Formula & Symmetry & Case & measured & Functional & Remark & Result \\
\hline
bismuth(III) sulfide & P31c, #159 & - & Bi2S3 (Pnma): volume 25.11 Å³/atom (diffraction) & PBEsol & - & volume per atom 24.8 Å³/atom \\
TlLa$_2$NaTe$_4$ & P2/m, #10 & - & - & mBJ & - & orientationally averaged effective hole mass (harmonic average) 0.379 m_0 \\
Pd$_7$Ge$_4$ & Imm2, #44 & - & - & PBEsol & - & formation energy from the elements -0.50 eV atom⁻¹ \\
AgAu$_8$ & I4/mmm, #139 & - & - & PBEsol & - & volume per atom 17.0 Å³/atom \\
ordered Ba$_{0.5}$Sr$_{0.5}$AgAs$_{0.5}$Sb$_{0.5}$ & Imm2, #44 & - & - & optPBE-vdW & doubtful: it includes the strain energy of another functional's geometry & formation energy from the elements -0.80 eV atom⁻¹ \\
Ag3BiSe4 & I-42m & +2.4% biaxial strain in the (001) plane, other dimensions held & - & PBEsol & - & mean density of states in a window of roughly ±0.2 eV centred on E$_F$ 0.641 states/eV per atom; strain-induced change in total energy 10.47 meV/atom; half-trace of the in-plane stress tensor (compression negative) 2.430 GPa \\
ordered Cd$_{0.5}$Hg$_{0.5}$S$_{0.25}$Te$_{0.75}$ & P3m1, #156 & +0.5% biaxial strain in the (0001) plane & - & rev-vdW-DF2 & - & strain-induced change in total energy 0.330 meV/atom; half-trace of the in-plane stress tensor (compression negative) 0.328 GPa \\
PtTiS$_4$ & I4$_1$md, #109 & - & - & HSE06 & doubtful: it includes the strain energy of another functional's geometry & formation energy from the elements -0.66 eV atom⁻¹ \\